Calculations on rhombohedral SrHfCO in No. 160 ((0001) plane strained biaxially by -2.4%, remaining dimensions unchanged) with DFT (PBE) yield an energy relative to the unstrained cell of 18.93 meV/atom and a mean in-plane stress, positive in tension of -8.602 GPa.

Calculations on As in Cmce (+3% uniaxial strain along [001], other dimensions held) with PBE+D3(BJ) yield a density of states within about 0.2 eV of the Fermi level of 0.050 states/eV per atom, an energy relative to the unstrained cell of 2.351 meV/atom and a uniaxial stress, positive in tension of 1.168 GPa.

Calculations on trigonal ordered Sc₀.₅Ga₀.₅N in No. 156 (+3% biaxial strain parallel to (112̄0)) with HSEsol yield a calculated band gap of 3.06 eV.

Experiment gives ScYO3 (amorphous) a band gap of 6.0 eV (film). With DFT (r2SCAN), we obtain for rhombohedral ScYO₃ in No. 148 (in the unit cell of ScInO₃) a calculated band gap of 5.09 eV.

Calculations on orthorhombic BaPbZr₂O₆ in No. 25 with DFT (PBEsol) (remark: doubtful) yield a hole mass (harmonic mean over directions) of 1.738 m_e.

With MACE-MPA-0 (machine-learned potential), we obtain for AuCuSn2 in Pnnm (-1% uniaxial strain along [010]) a volume of 21.6 Å³ per atom.

Calculations on SnGe in I-4m2 with GFN1-xTB (tight binding) yield a volume of 28.5 Å³ per atom.

Calculations on cubic LiAgTe in No. 216 with MACE-MPA-0 (machine-learned potential) yield a longitudinal speed of sound in a polycrystal of 3.125 km/s, a transverse speed of sound in a polycrystal of 1.548 km/s and an elastic Debye temperature of 178.7 K.

Calculations on Ni2STe in P-6m2 with SevenNet-l3i5 (machine-learned potential) (remark: without LO-TO splitting) yield a highest zone-center phonon of 263 cm⁻¹.

Measurements on unstrained TiO2 (P42/mnm) find a volume of 10.41 Å³/atom (diffraction). Calculations on rutile (TiO₂) (uniaxial strain ε = +1% along [100]) with DFT (PBEsol) yield a volume of 10.4 Å³ per atom.

Calculations on trigonal PtSeTe in No. 156 (-1.2% biaxial strain parallel to (101̄0)) with optB88-vdW yield a density of states within about 0.2 eV of the Fermi level of 0.349 states/eV per atom, an energy relative to the unstrained cell of 2.063 meV/atom and a mean in-plane stress, positive in tension of -1.088 GPa.

With PET-MAD-S 1.6 (machine-learned potential), we obtain for Ge6Si5C in P3m1 a volume of 19.7 Å³ per atom.

Calculations on trigonal LiYSeTe in No. 156 with DFT (PBE) yield a hole mass (harmonic mean over directions) of 0.365 m_e.

With PBE+D3(BJ), we obtain for rhombohedral TlInSe₃ in No. 160 (remark: doubtful) a density of states within about 0.2 eV of the Fermi level of 0.199 states/eV per atom.

With HSE06@PBE, we obtain for monoclinic ordered AlAs₀.₇₅Sb₀.₂₅ in No. 8 (+0.5% biaxial strain parallel to (010)) a calculated band gap of 1.57 eV.

With PBE0@PBE, we obtain for tetragonal BaSrHf₂O₆ in No. 123 a calculated band gap of 6.16 eV.

In the lab, LaAlO3 (R-3c) shows a volume of 11.05 Å³/atom (diffraction). Calculations on rhombohedral LaAlO₃ with DFT (PBE) yield a volume of 11.2 Å³ per atom.

In the lab, unstrained BaTiO3 (Pm-3m) shows a band gap of 3.41 eV (thermal gap from high-temperature equilibrium conductivity (above 600 C), conductivity minimum vs PO2). Calculations on cubic BaTiO₃ (+3% biaxial strain parallel to (110)) with GW (G₀W₀@PBE) yield a calculated smallest direct gap of 2.783 eV.

Calculations on rhombohedral MnCoS₂ in No. 166 (uniaxial strain ε = +1% along [0001]) with DFT (PBEsol) yield a mean transverse strain of -0.306 %.

Calculations on hexagonal AuCuV₂Te₄ in No. 187 (pressure: 15 GPa) with DFT (PBE) yield a lattice constant a of 3.307 Å, a lattice constant c of 16.80 Å, a density of 9.107 g/cm³, a mean distance to the nearest neighbour of 2.498 Å and a mean distance from the Te site to its 4 nearest neighbours of 2.549 Å.

In the lab, SnO2 (P42/mnm) shows a volume of 11.91 Å³/atom (diffraction). Calculations on hexagonal SnO₂ in No. 180 with MACE-MPA-0 (machine-learned potential) yield a volume of 23.0 Å³ per atom.

Calculations on tetragonal Hf₃Si₂ in No. 127 with DFT-LDA yield a density of states within about 0.2 eV of the Fermi level of 0.668 states/eV per atom.

Calculations on monoclinic ordered Hg₀.₅Zn₀.₅S in No. 8 (-0.8% biaxial strain parallel to (001)) with DFT (PBE) yield an electron effective mass of 0.07 electron masses.

Experimentally, unstrained Mo0.5Ru0.5 (alloy) has a band gap of 0 eV (a metal, no gap). Calculations on MoRu in P-6m2 (+1.2% biaxial strain in the (0001) plane) with r2SCAN+SOC yield a calculated band gap of 0.00 eV.